HgP (R-3m) by hybrid DFT (HSE06) => calculated energy band gap 0.32 eV
Sr3N2 (Ia-3) by hybrid DFT (HSE06) => calculated energy band gap 1.22 eV
triclinic potassium trithiostannate (P-1, triclinic) by DD-r2SCANH with spin-orbit coupling => calculated energy band gap 4.50 eV
hexagonal Ca3As2P (P-62m, hexagonal) by r2SCAN+rVV10 => calculated energy band gap 0.14 eV
TlPb3Se4 (Cmmm) by r2SCAN+rVV10 => calculated energy band gap 0.00 eV
defect chalcopyrite CdGa2Se4 (I-4) by DFT (r2SCAN) => calculated energy band gap 1.95 eV [experiment: band gap 2.43 eV (defect chalcopyrite, 298 K)]
chalcopyrite cadmium tin diphosphide by DD-RSH-CAM with spin-orbit coupling => calculated energy band gap 1.16 eV [experiment: band gap 1.17 eV (chalcopyrite, 298 K, direct)]
orthorhombic GaTeCl (Pnnm, orthorhombic) by hybrid DFT (HSE06) => calculated energy band gap 2.92 eV
orthorhombic ZnSO3 (Pnma, orthorhombic) by hybrid DFT (HSE06) => calculated energy band gap 5.42 eV
KYTe2 (R-3m) by hybrid DFT (HSE06) => calculated energy band gap 1.97 eV
monoclinic Ti2(PO4)2(SO4) (Pc, monoclinic) by hybrid DFT (HSE06) => calculated energy band gap 4.57 eV
cubic ordered CdTe0.25Se0.75 (P-43m, cubic) by DD-RSH-CAM with spin-orbit coupling => calculated energy band gap 1.65 eV
monoclinic Pt5Te4 (platinum telluride) (P2_1/c, monoclinic) by DFT (r2SCAN) => calculated energy band gap 0.00 eV
α-gallium(III) phosphate by hybrid DFT (HSE06) => calculated energy band gap 6.73 eV [experiment: band gap 7.1 eV]
cubic cadmium peroxide by PBE0 => calculated energy band gap 3.82 eV
trigonal LiSbTeO6 (P-31c, trigonal) by hybrid DFT (HSE06) => calculated energy band gap 4.33 eV
monoclinic ordered Hg0.4Cd0.4Zn0.2Te (C2, monoclinic) by DFT (r2SCAN) => calculated energy band gap 0.54 eV
tetragonal Ga2TeS2 (I4_1md, tetragonal) by DD-RSH-CAM with spin-orbit coupling => calculated energy band gap 3.36 eV
orthorhombic K2NaGaAs2 (potassium sodium gallium arsenide) (Ibam, orthorhombic) by an optimally tuned hybrid with spin-orbit coupling => calculated energy band gap 1.95 eV
cubic intermetallic HoPtBi (F-43m, cubic) by DFT (r2SCAN) (remark: 4f levels left out) => calculated energy band gap 0.00 eV
orthorhombic Sc3RhO (scandium rhodium oxide) (Cmcm, orthorhombic) by DFT (r2SCAN) => calculated energy band gap 0.00 eV
GePSe (Pnna) by HSE06+D3 => calculated energy band gap 1.90 eV
rhombohedral LaReN3 (lanthanum rhenium nitride) (R-3c, rhombohedral) by DFT (r2SCAN) => calculated energy band gap 0.00 eV
orthorhombic Ag2GeTeSe2 (Imm2, orthorhombic) by DFT (r2SCAN) => calculated energy band gap 0.00 eV